DFT results

| crystal | space group | case | functional | result | measured |
|---|---|---|---|---|---|
| Dion–Jacobson layered perovskite CsLaNb2O7 | - | - | MACE-MPA-0 (machine-learned potential) | volume 16.3 Å³/atom | volume = 15.49 Å³/atom (296 K, diffraction) |
| ScMnSi | P-62m | ferromagnetic order | DFT-r2SCAN | net moment 0.90 μB/atom | - |
| PtNiGe | P3m1 | - | PET-OMat-S (machine-learned potential) | volume 14.6 Å³/atom | - |
| TiHf2NbO8 | P2 | -1.5% strain applied along the [010] axis | DFT-PBEsol | largest spin moment on one atom 0.417 μB; energy relative to the unstrained cell 1.085 meV/atom; uniaxial stress, positive in tension -1.598 GPa | - |
| AgCrSe2 (silver chromium diselenide) | R3m | spins antiparallel between neighbouring (10-11) planes | mBJ | largest spin moment on one atom 2.717 μB | AgCrSe2 (layered R3m, ordered Ag): ordered moment = 2.58 μB (for Cr, 1.5 K, neutron powder diffraction) |
| CuNi4GaSe8 | F-43m | (110) biaxial strain, ε = +1.5% | MACE-MPA-0 (machine-learned potential) | volume 19.5 Å³/atom | - |
| 3R-tantalum disulphide | R3m | relaxed from R3m polymorph 1 | PBE+D3(BJ) | volume 18.7 Å³/atom | TaS2 (Fmm2): volume = 35.06 Å³/atom (diffraction) |
| Mo2Nb2CN3 | I4/mmm | external pressure of 10 GPa | PET-OMat-S (machine-learned potential) | volume 10.4 Å³/atom | - |
| Sr4AuInN2 | Amm2 | - | SevenNet-l3i5 (machine-learned potential) | lowest optical phonon at the zone centre (negative if imaginary) 31.86 cm⁻¹ | - |
| ordered Si0.5Ge0.5 | P3m1 | - | DFT (LDA) | volume 20.6 Å³/atom | - |
| α-Ti3Au | Pm-3m | - | MACE-MPA-0 (machine-learned potential) | shear modulus (Hill average) 19.75 GPa; Young's modulus (Hill average) 56.54 GPa; elastic constant C11 142.8 GPa; elastic constant C12 133.7 GPa; elastic constant C44 46.19 GPa; Poisson's ratio (Hill average) 0.431 | - |
| TaSbO5 | Amm2 | - | DFT-PBEsol | lattice constant a 3.841 Å; lattice constant b 3.863 Å; lattice constant c 13.03 Å; density 6.575 g/cm³; mean distance to the nearest neighbour 1.929 Å; shortest distance from O to its first shell of neighbours 1.863 Å | - |